{"compound": "Cu2SSe", "space_group": "P3m1, trigonal", "method": "r²SCAN+D4", "DOS within ~0.4 eV of EF [states/eV per atom]": 0.344}
{"compound": "Mo2V2S5Se3", "space_group": "P3m1, trigonal", "system": "-0.8% [1-100] uniaxial strain", "method": "PBE+D3(BJ)", "DOS within ~0.4 eV of EF [states/eV per atom]": 0.278, "spin polarization ratio near the Fermi energy [%]": -16.92, "largest on-site spin moment [μ_B]": 0.761, "energy relative to the unstrained structure [meV per atom]": 0.672, "uniaxial stress (+ tensile, − compressive) [GPa]": -1.438}
{"compound": "V5B2Si", "space_group": "I4/mcm", "system": "+2% biaxial strain in the (001) plane", "method": "DFT (r2SCAN)", "DOS within ~0.4 eV of EF [states/eV per atom]": 0.456, "energy relative to the unstrained structure [meV per atom]": 14.39, "mean biaxial stress (tension positive) [GPa]": 10.04}
{"compound": "Pb3Ge13 (lead germanide)", "space_group": "P3m1, trigonal", "system": "under an applied pressure of 4 GPa", "method": "DFT-PBE", "DOS within ~0.4 eV of EF [states/eV per atom]": 0.165}
{"compound": "ZrNbN2", "space_group": "R-3m", "method": "DFT (r2SCAN)", "DOS within ~0.4 eV of EF [states/eV per atom]": 0.380}
{"compound": "LaIr3 intermetallic", "space_group": "R-3m, rhombohedral", "system": "+3% [1-100] uniaxial strain", "method": "vdW-DF-cx", "remark": "doubtful: the cells may differ in a second way, such as a distortion that only some of them made, so their differences needn't come from the stated change", "DOS within ~0.4 eV of EF [states/eV per atom]": 0.898}
{"compound": "MnCoPt intermetallic", "space_group": "I4mm, tetragonal", "system": "at the lattice parameters of MnCoNi", "method": "DFT (LDA)", "DOS within ~0.4 eV of EF [states/eV per atom]": 1.040, "largest on-site spin moment [μ_B]": 1.470}
{"compound": "pentlandite Co9S8", "system": "(110)-plane biaxial strain: +1.5%", "method": "WC", "DOS within ~0.4 eV of EF [states/eV per atom]": 0.445}
{"compound": "Sn3Si5C4Ge4", "space_group": "Pm, monoclinic", "method": "DFT-PBEsol", "DOS within ~0.4 eV of EF [states/eV per atom]": 0.291}
{"compound": "Hf2ZrNbO8 (hafnium zirconium niobium oxide)", "space_group": "P-4m2, tetragonal", "method": "SCAN", "remark": "doubtful", "DOS within ~0.4 eV of EF [states/eV per atom]": 0.255}
{"compound": "V3WS8 (vanadium tungsten sulfide)", "space_group": "Imm2, orthorhombic", "method": "PBE+D3(BJ)", "DOS within ~0.4 eV of EF [states/eV per atom]": 0.480, "spin polarization ratio near the Fermi energy [%]": -14.33, "largest on-site spin moment [μ_B]": 0.759}
{"compound": "Ge2Si5C5", "space_group": "Cm", "system": "at 12 GPa", "method": "MS2", "remark": "doubtful: the cells may differ in a second way, such as a distortion that only some of them made, so their differences needn't come from the stated change", "DOS within ~0.4 eV of EF [states/eV per atom]": 0.239}
{"compound": "NbMoCSi", "space_group": "Pmn2_1, orthorhombic", "method": "DFT (r2SCAN)", "DOS within ~0.4 eV of EF [states/eV per atom]": 0.529, "energy relative to the P3m1 ordering with 14% unlike pairs [meV per atom]": -6.469}
{"compound": "C5Si7", "space_group": "P3m1", "method": "optB88-vdW", "DOS within ~0.4 eV of EF [states/eV per atom]": 0.253}
{"compound": "RuZrMo4N6 (ruthenium zirconium molybdenum nitride)", "space_group": "P3m1, trigonal", "system": "at the lattice parameters of HfZrMo4N6", "method": "DFT-PBE", "DOS within ~0.4 eV of EF [states/eV per atom]": 0.569}
{"compound": "Nb4AlTe8 (niobium aluminum telluride)", "space_group": "F-43m, cubic", "method": "DFT-PBE", "remark": "doubtful", "DOS within ~0.4 eV of EF [states/eV per atom]": 0.557}
{"compound": "FeGe2", "space_group": "Fmmm", "system": "+2% biaxial strain in the (110) plane", "measured": "unstrained FeGe2 (tetragonal Al2Cu type, I4/mcm): ordered moment 1.2 μB (for Fe)", "method": "DFT-PBE", "remark": "doubtful: the run may have ended in a false, metastable or unconverged electronic or spin state", "DOS within ~0.4 eV of EF [states/eV per atom]": 0.491, "largest on-site spin moment [μ_B]": 1.358}
{"compound": "NbMoV2O8 (niobium molybdenum vanadium oxide)", "space_group": "Pmmm, orthorhombic", "system": "(001)-plane biaxial strain: -1.6%", "method": "DFT-PBE", "DOS within ~0.4 eV of EF [states/eV per atom]": 0.508, "spin polarization ratio near the Fermi energy [%]": 56.09, "largest on-site spin moment [μ_B]": 1.218, "energy relative to the unstrained structure [meV per atom]": 9.676, "mean biaxial stress (tension positive) [GPa]": -8.932}
{"compound": "ZrMo3Fe3Ge6 (zirconium molybdenum iron germanide)", "space_group": "Cmm2, orthorhombic", "system": "[010], [100] shear strain component = +3.6%", "method": "revTPSS", "remark": "not the ground state", "DOS within ~0.4 eV of EF [states/eV per atom]": 0.568, "spin polarization ratio near the Fermi energy [%]": -19.58, "largest on-site spin moment [μ_B]": 2.307}
{"compound": "HfTi3Si4 (hafnium titanium silicide)", "space_group": "P2_1/m, monoclinic", "system": "ordered, space group P21/m, 40% unlike pairs", "method": "DFT-PBE", "DOS within ~0.4 eV of EF [states/eV per atom]": 0.397, "energy relative to the P21/m ordering with 30% unlike pairs [meV per atom]": -1.459}
{"compound": "Nb3HfO8", "space_group": "Cmmm", "method": "r²SCAN+rVV10", "DOS within ~0.4 eV of EF [states/eV per atom]": 0.467}
{"compound": "HfZr2Nb2O10 (hafnium zirconium niobium oxide)", "space_group": "R-3m, rhombohedral", "system": "(0001)-plane biaxial strain: -2%", "method": "vdW-DF-C09", "remark": "doubtful", "DOS within ~0.4 eV of EF [states/eV per atom]": 0.505}
{"compound": "MnPBr", "space_group": "Pca2_1, orthorhombic", "system": "FM spin arrangement", "method": "DFT-PBE", "DOS within ~0.4 eV of EF [states/eV per atom]": 0.601, "spin polarization ratio near the Fermi energy [%]": -73.21, "largest on-site spin moment [μ_B]": 1.173}
{"compound": "HfZr3Mo2N6 (hafnium zirconium molybdenum nitride)", "space_group": "P-3m1, trigonal", "system": "(11-20)-plane biaxial strain: -1%", "method": "DFT-PBE", "DOS within ~0.4 eV of EF [states/eV per atom]": 0.414}